First-principles data

With GGA-PBEsol, we obtain for In₃NAsSb (No. 156) a unit-cell parameter a of 4.106 angstrom, a c of 20.86 angstrom, a ρ of 6.053 g/cm3, a mean NN distance of 2.446 angstrom, a shortest center-to-vertex distance in the As coordination polyhedron of 2.567 angstrom and a maximum first-shell bond length around arsenic of 2.611 angstrom.
With GGA-PBE, we obtain for LiNbO3-type FeTiO₃ (+1.6% uniaxial deformation along [0001]) a unit-cell parameter a of 5.088 angstrom, a c of 14.04 angstrom, a ρ of 4.801 g/cm3, a mean NN distance of 1.940 angstrom, a shortest center-to-vertex distance in the Fe coordination polyhedron of 2.055 angstrom and a maximum first-shell bond length around iron of 2.124 angstrom. When unstrained FeTiO3 (LiNbO3-type, R3c) is measured, a = 5.124, c = 13.733 Å (natural grains in shocked meteorite, electron diffraction). When unstrained FeTiO3 (wangdaodeite (LiNbO3 type), R3c) is measured, the density is 4.9 g/cm³.
With GGA-PBE, we obtain for Hf3Mn2AlC5 (P63/mmc) a unit-cell parameter a of 3.273 angstrom and a c of 27.14 angstrom.
Calculations on Os₄KCsO₁₂ (No. 119) with GGA-PBEsol (remark: doubtful: the cells may differ in a second way, such as a distortion that only some of them made, so their differences needn't come from the stated change) yield a unit-cell parameter a of 7.132 angstrom, a c of 10.12 angstrom and a mean distance d_avg of the 6 nearest atoms from the K site of 3.120 angstrom.
Calculations on calcite-type FeCO₃ with r2SCAN meta-GGA yield a unit-cell parameter a of 4.704 angstrom, a c of 15.00 angstrom, a ρ of 4.014 g/cm3, a mean NN distance of 1.459 angstrom, a shortest center-to-vertex distance in the O coordination polyhedron of 1.291 angstrom and a maximum first-shell bond length around oxygen of 1.291 angstrom. Experimentally, FeCO3 (R-3c) has a = 4.691, c = 15.379 Å (calcite type) and a density of 3.96 g/cm³ (siderite, specific gravity).
With PBE+U, we obtain for VBi₂Pb₇O₁₂ (No. 5) a unit-cell parameter a of 11.68 angstrom, a lattice parameter b of 13.21 angstrom, a c of 6.312 angstrom and a β (conventional cell) of 101.2 deg.
With GGA-PBE, we obtain for TaNbP4 (Cm) (-0.75% uniaxial strain along [100]) a unit-cell parameter a of 8.833 angstrom, a lattice parameter b of 3.290 angstrom, a c of 7.554 angstrom, a ρ of 6.874 g/cm3, a mean NN distance of 2.462 angstrom and a shortest center-to-vertex distance in the Nb coordination polyhedron of 2.577 angstrom.
With DFT-LDA, we obtain for In3AlO6 (R3) (+1.6% biaxial strain in the (0001) plane) a unit-cell parameter a of 5.378 angstrom, a c of 13.72 angstrom, a ρ of 6.776 g/cm3, a mean NN distance of 1.995 angstrom, a shortest center-to-vertex distance in the In coordination polyhedron of 2.107 angstrom and a maximum first-shell bond length around indium of 2.269 angstrom.
Calculations on ScAg4 (I4/m) (at 2 GPa) with GGA-PBEsol yield a unit-cell parameter a of 6.486 angstrom, a c of 4.013 angstrom, a ρ of 9.371 g/cm3, a mean NN distance of 2.865 angstrom, a shortest center-to-vertex distance in the Sc coordination polyhedron of 2.872 angstrom and a maximum first-shell bond length around scandium of 2.901 angstrom. In experiments on ScAg4 (MoNi4 type (D1a), I4/m) at ambient pressure, a = 6.574, c = 4.069 Å (powder).
Calculations on Zn₃MgO₄ (No. 115) with GGA-PBEsol yield a unit-cell parameter a of 3.232 angstrom, a c of 9.028 angstrom, a ρ of 5.007 g/cm3, a mean NN distance of 1.970 angstrom, a shortest center-to-vertex distance in the O coordination polyhedron of 1.967 angstrom and a maximum first-shell bond length around oxygen of 1.975 angstrom.
Calculations on greenockite (CdS) with GGA-PBEsol yield a unit-cell parameter a of 4.118 angstrom, a c of 6.703 angstrom, a ρ of 4.874 g/cm3 and a mean NN distance of 2.518 angstrom. Experimentally, CdS (P63mc) has a = 4.16, c = 6.76 Å (wurtzite, 300 K) and a density of 4.84 g/cm³ (300 K).
Calculations on tetradymite-type Sb2SeTe2 (R-3m) (+2.25% uniaxial strain along [11-20]) with PBE+D3(BJ) yield a unit-cell parameter a of 4.196 angstrom, a c of 29.07 angstrom, a ρ of 6.407 g/cm3, a mean NN distance of 2.985 angstrom, a shortest center-to-vertex distance in the Te coordination polyhedron of 2.983 angstrom and a maximum first-shell bond length around tellurium of 2.996 angstrom. Experiment gives unstrained Sb2SeTe2 (tetradymite type, R-3m) a = 4.188, c = 29.937 Å.
Calculations on B20 AlPt (No. 198) (at 12 GPa) with r2SCAN meta-GGA yield a unit-cell parameter a of 4.794 angstrom, a ρ of 13.39 g/cm3, a mean NN distance of 2.562 angstrom, a shortest center-to-vertex distance in the Pt coordination polyhedron of 2.562 angstrom, a maximum first-shell bond length around platinum of 2.576 angstrom and a relative volume change of -5.045 %. In the lab, AlPt (FeSi type, P213) at ambient pressure shows a = 4.863 Å (powder XRD with LaB6 standard). In the lab, AlPt (P213) at ambient pressure shows a density of 12.8 g/cm³ (X-ray).
With GGA-PBEsol, we obtain for SiGe₅N₈ (No. 6) (-1.2% (001) biaxial strain) a unit-cell parameter a of 7.911 angstrom, a lattice parameter b of 3.030 angstrom, a c of 8.060 angstrom, a ρ of 4.961 g/cm3, a mean NN distance of 1.807 angstrom and a shortest center-to-vertex distance in the Si coordination polyhedron of 1.742 angstrom.
With GGA-PBEsol, we obtain for La2ScAlO6 (I4/m) (-0.8% biaxial strain in the (001) plane) a unit-cell parameter a of 5.450 angstrom, a c of 7.894 angstrom, a ρ of 6.314 g/cm3, a mean NN distance of 2.028 angstrom, a shortest center-to-vertex distance in the Al coordination polyhedron of 1.897 angstrom and a maximum first-shell bond length around aluminum of 1.899 angstrom.
Calculations on Fe2PtPd3Ni2 (Pmm2) (+1.6% biaxial strain in the (001) plane) with GGA-PBEsol yield a unit-cell parameter a of 3.776 angstrom, a lattice parameter b of 3.812 angstrom, a c of 7.304 angstrom, a ρ of 11.74 g/cm3, a mean NN distance of 2.581 angstrom and a shortest center-to-vertex distance in the Pd coordination polyhedron of 2.532 angstrom.